With MACE-MPA-0 (machine-learned potential), we obtain for Li2NiO2 (lithium nickel oxide) [No. 71] (remark: doubtful: it relaxed to a cell whose proportions differ from the given one's by over 8%) an isotropic shear modulus μ (Hill approximation) of 40.94 GPa, an aggregate Young's modulus Y (VRH) of 101.8 GPa, a ν_VRH of 0.243, a longitudinal wave velocity of the polycrystalline aggregate of 6.041 km s⁻¹, a polycrystalline shear wave velocity of 3.519 km s⁻¹ and a ΘD (elastic) of 530.7 K. With MACE-MPA-0+D3(BJ) (machine-learned potential), we obtain for LuGa2AlO6 (lutetium gallium aluminum oxide) [No. 146] an isotropic shear modulus μ (Hill approximation) of 82.62 GPa, an aggregate Young's modulus Y (VRH) of 215.9 GPa, a stiffness matrix element C11 of 342.4 GPa, a stiffness matrix element C12 of 170.6 GPa, a stiffness matrix element C13 of 108.7 GPa and a stiffness matrix element C33 of 253.7 GPa. With SevenNet-l3i5 (machine-learned potential), we obtain for Na6Cl5Br [No. 65] an isotropic shear modulus μ (Hill approximation) of 13.05 GPa, an aggregate Young's modulus Y (VRH) of 32.98 GPa, a ν_VRH of 0.264, a longitudinal wave velocity of the polycrystalline aggregate of 4.208 km s⁻¹, a polycrystalline shear wave velocity of 2.384 km s⁻¹ and a ΘD (elastic) of 274.3 K. With PET-OMAD-S (machine-learned potential), we obtain for Mg3Cd4S2Se5 [No. 160] an isotropic shear modulus μ (Hill approximation) of 14.10 GPa, an aggregate Young's modulus Y (VRH) of 38.73 GPa, a stiffness matrix element C11 of 74.02 GPa, a stiffness matrix element C12 of 41.60 GPa, a stiffness matrix element C13 of 36.17 GPa and a stiffness matrix element C33 of 81.16 GPa. Calculations on Hf3Co3Ge2Si [P-62m] with PET-OMat-S (machine-learned potential) yield an isotropic shear modulus μ (Hill approximation) of 81.38 GPa, an aggregate Young's modulus Y (VRH) of 210.4 GPa, a stiffness matrix element C11 of 245.3 GPa, a stiffness matrix element C12 of 113.1 GPa, a stiffness matrix element C13 of 133.7 GPa and a stiffness matrix element C33 of 278.5 GPa. Calculations on ReSTe [No. 216] with PET-MAD-S 1.6 (machine-learned potential) yield an isotropic shear modulus μ (Hill approximation) of 41.47 GPa, an aggregate Young's modulus Y (VRH) of 105.8 GPa, a stiffness matrix element C11 of 122.9 GPa, a stiffness matrix element C12 of 56.51 GPa, a stiffness matrix element C44 of 48.14 GPa and a ν_VRH of 0.276. Calculations on ZrRuSi2 (zirconium ruthenium silicide) [No. 26] with PET-MAD-S 1.6 (machine-learned potential) yield an isotropic shear modulus μ (Hill approximation) of 83.86 GPa, an aggregate Young's modulus Y (VRH) of 211.4 GPa, a ν_VRH of 0.261, a longitudinal wave velocity of the polycrystalline aggregate of 6.296 km s⁻¹, a polycrystalline shear wave velocity of 3.583 km s⁻¹ and a ΘD (elastic) of 472.6 K. In experiments on Nb (Im-3m) at ambient pressure, the C12 is 129.2 GPa (single crystal, 77 K, ultrasonic pulse-echo). In experiments on Nb (bcc, Im-3m) at ambient pressure, the shear modulus is 37.5 GPa, the Young's modulus is 105 GPa, the C11 is 236 GPa (single crystal), the C44 is 29 GPa and the Poisson's ratio is 0.397. With PET-MAD-S 1.6 (machine-learned potential), we obtain for Nb (at 2 GPa) an isotropic shear modulus μ (Hill approximation) of 8.92 GPa, an aggregate Young's modulus Y (VRH) of 26.05 GPa, a stiffness matrix element C11 of 148.2 GPa, a stiffness matrix element C12 of 92.92 GPa, a stiffness matrix element C44 of 3.16 GPa and a ν_VRH of 0.461. Calculations on HgZnSeTe [No. 160] with MACE-MPA-0 (machine-learned potential) yield an isotropic shear modulus μ (Hill approximation) of 16.49 GPa, an aggregate Young's modulus Y (VRH) of 43.64 GPa, a stiffness matrix element C11 of 67.78 GPa, a stiffness matrix element C12 of 29.70 GPa, a stiffness matrix element C13 of 25.43 GPa and a stiffness matrix element C33 of 73.62 GPa. With GGA-PBE, we obtain for Ba2PbTiO6 (barium lead titanium oxide) [No. 225] an isotropic shear modulus μ (Hill approximation) of 77.59 GPa, an aggregate Young's modulus Y (VRH) of 194.3 GPa, a stiffness matrix element C11 of 234.6 GPa, a stiffness matrix element C12 of 78.57 GPa and a stiffness matrix element C44 of 77.31 GPa. Calculations on GeS [R3m] with GGA-PBEsol yield an isotropic shear modulus μ (Hill approximation) of 39.26 GPa, an aggregate Young's modulus Y (VRH) of 94.64 GPa, a stiffness matrix element C11 of 129.3 GPa, a stiffness matrix element C12 of 28.46 GPa and a stiffness matrix element C13 of 33.44 GPa. Calculations on Zn4Se3Te [No. 8] with PET-MAD-S 1.6 (machine-learned potential) yield an isotropic shear modulus μ (Hill approximation) of 27.29 GPa, an aggregate Young's modulus Y (VRH) of 70.46 GPa, a ν_VRH of 0.291, a longitudinal wave velocity of the polycrystalline aggregate of 4.150 km s⁻¹, a polycrystalline shear wave velocity of 2.254 km s⁻¹ and a ΘD (elastic) of 258.9 K. With PET-OMat-S (machine-learned potential), we obtain for HfZr5N6 (hafnium zirconium nitride) [No. 187] an isotropic shear modulus μ (Hill approximation) of 138.8 GPa, an aggregate Young's modulus Y (VRH) of 347.4 GPa, a stiffness matrix element C11 of 441.8 GPa, a stiffness matrix element C12 of 138.2 GPa, a stiffness matrix element C13 of 116.5 GPa and a stiffness matrix element C33 of 471.7 GPa. Calculations on PbSnO3 [Cmcm] (on the lattice of PbGeO3) with PBE+D3(BJ) yield an isotropic shear modulus μ (Hill approximation) of 70.17 GPa, an aggregate Young's modulus Y (VRH) of 189.8 GPa, a ν_VRH of 0.352, a longitudinal wave velocity of the polycrystalline aggregate of 5.544 km s⁻¹ and a polycrystalline shear wave velocity of 2.648 km s⁻¹. With GGA-PBEsol, we obtain for anti-Ruddlesden–Popper Ca4As2O an isotropic shear modulus μ (Hill approximation) of 43.60 GPa, an aggregate Young's modulus Y (VRH) of 105.8 GPa, a stiffness matrix element C11 of 135.8 GPa, a stiffness matrix element C12 of 22.43 GPa and a stiffness matrix element C13 of 30.15 GPa. With r2SCAN meta-GGA, we obtain for ZrPdSn [F-43m] (remark: doubtful: the cell isn't fully relaxed) an isotropic shear modulus μ (Hill approximation) of 61.57 GPa, an aggregate Young's modulus Y (VRH) of 159.5 GPa, a stiffness matrix element C11 of 199.1 GPa, a stiffness matrix element C12 of 95.15 GPa, a stiffness matrix element C44 of 68.96 GPa and a ν_VRH of 0.295.